Comparing methods with experiment: lattice constant c

Cu2NiSnSe4 (I-4). Calculations give 11.19 Å with GGA-PBEsol. In the lab it is 11.34 Å (powder X-ray diffraction).

K2SrCr2O8 (R-3m). Calculations give 21.05 Å with r²SCAN and 21.11 Å with HSE. Measurements give 21.027 Å (298 K, powder X-ray diffraction).

RbGdSe2 (R-3m). Calculations give 23.55 Å with GGA-PBEsol. In the lab it is 23.689 Å (153 K, X-ray diffraction).

K3P (P63/mmc). Calculations give 9.97 Å with GGA-PBEsol, 10.04 Å with r²SCAN, 9.704 Å with DFT-LDA, 10.07 Å with HSE and 10.13 Å with GGA-PBE. In the lab it is 10.05 Å (Na3As type).

LiSr2CoN2 (P42/mnm). Calculations give 7.365 Å with GGA-PBE. In the lab it is 7.307 Å (single crystal, 293 K, single-crystal X-ray diffraction) and 7.353 Å (single crystal, 293 K, single-crystal X-ray diffraction).

pyrargyrite Ag3SbS3 (R3c). Calculations give 9.089 Å with DFT-LDA and 9.116 Å with GGA-PBEsol. Measurements give 8.719 Å, 8.718 Å (299 K, powder XRD), 8.698 Å (298 K) and 8.721 Å (diffraction).

rhombohedral Sb (R-3m). Calculations give 11.4 Å with r2SCAN+D4, 11.82 Å with revPBE, 11.71 Å with PBE0, 11.61 Å with r²SCAN, 10.95 Å with DFT-LDA, 11.37 Å with rev-vdW-DF2, 11.49 Å with GGA-PBE and 11.55 Å with optB88-vdW. Experiment gives 11.24 Å (A7), 11.222 Å (A7) and 11.273 Å (trigonal).

RbAgF3 (I4/mcm). Calculations give 8.657 Å with GGA-PBEsol, 8.8 Å with GGA-PBE and 8.67 Å with r²SCAN. Measurements give 8.44 Å (powder, X-ray diffraction) and 8.437 Å (tetragonal distorted perovskite, 300 K, powder XRD).